Crystal, Symmetry, Theory, Cell volume per atom [Å^3/atom], measured
Sc3Ru2In, "P4/mmm, #123", r2SCAN, 18.3, -
BaMg2Sb2, "P-3m1, #164", r²SCAN+rVV10, 32.1, volume 31.92 Å³/atom (diffraction)
MgPoF6, "R-3, #148", r2SCAN, 14.8, -
Li2AlSn4, "P4/mbm, #127", r2SCAN, 22.1, -
ZnHCl, "P212121, #19", r²SCAN+rVV10, 17.6, -
MnFeSi, "P-3m1, #164", r2SCAN, 11.7, -
ThSn2O6, "P-31m, #162", r2SCAN, 13.9, -
LiCdSb, "F-43m, #216", r2SCAN, 24.3, -
Sc2PCl2, "R-3m, #166", r²SCAN+rVV10, 21.1, -
KBi2, Fd-3m, r²SCAN+rVV10, 35.0, -
CsLiRe2O8, "P-3, #147", r²SCAN+rVV10, 17.2, -
K2Ir4BP3, "P4mm, #99", PBEsol, 19.1, -
Cs2HfP2, "Ibam, #72", r²SCAN+rVV10, 36.6, -
BiInTeSe2, "R3m, #160", r2SCAN, 30.2, -
mercury(II) oxide (HgO), "Cmcm, #63", r²SCAN+rVV10, 16.6, HgO (Imm2): volume 16.13 Å³/atom (diffraction)
MgHg, "Pm-3m, #221", PBE, 21.5, volume 20.35 Å³/atom (diffraction)